Simulation summary

Crystal  Symmetry  Case  expt.  Functional  Remark  Result
SnH2F2  C2/c  at 1 GPa  -  r2SCAN+D3(BJ)  -  cell length c 6.848 angstrom
InLa2Ni4Si3  No. 115  -3% uniaxial strain along [100]  -  r2SCAN  -  cell length c 10.05 angstrom; density 6.991 g/cm³; average nearest-neighbor distance 2.533 angstrom; shortest La–neighbor distance in the first coordination shell 3.101 angstrom; longest La bond length in the first coordination shell 3.592 angstrom; mean transverse strain ε_trans 1.013 %
V5WFe4  P4/mmm  -  -  PBEsol  doubtful  cell length c 14.17 angstrom
Sc5RhPd4  P4/mmm  +1% biaxial strain in the (100) plane  -  r2SCAN  -  cell length c 16.59 angstrom; density 7.005 g/cm³; average nearest-neighbor distance 2.846 angstrom; shortest Rh–neighbor distance in the first coordination shell 2.817 angstrom; longest Rh bond length in the first coordination shell 2.817 angstrom; (100) out-of-plane strain -0.937 %
Al5PdY  No. 123  +0.5% uniaxial strain along [100]  -  r2SCAN  -  cell length c 6.868 angstrom; density 4.287 g/cm³; average nearest-neighbor distance 2.679 angstrom; shortest Y–neighbor distance in the first coordination shell 2.976 angstrom; longest Y bond length in the first coordination shell 3.052 angstrom; mean transverse strain ε_trans -0.075 %
PtCu3  P4/nmm  +2.4% biaxial strain in the (001) plane  -  r2SCAN  doubtful  cell length c 12.87 angstrom
B3V  No. 166  +0.8% uniaxial strain along [1-100]  -  r2SCAN  -  cell length c 24.95 angstrom; density 4.430 g/cm³; average nearest-neighbor distance 1.821 angstrom; shortest B–neighbor distance in the first coordination shell 1.699 angstrom; longest B bond length in the first coordination shell 2.142 angstrom; mean transverse strain ε_trans -0.111 %
2H-CuO2Y  -  +2.4% biaxial strain in the (10-10) plane  unstrained CuO2Y (P63/mmc): a = 3.522, c = 11.42 Å (powder)  r2SCAN  -  cell length c 11.64 angstrom; density 4.856 g/cm³; average nearest-neighbor distance 1.954 angstrom; shortest Cu–neighbor distance in the first coordination shell 1.845 angstrom; longest Cu bond length in the first coordination shell 1.845 angstrom; (10-10) out-of-plane strain -1.988 %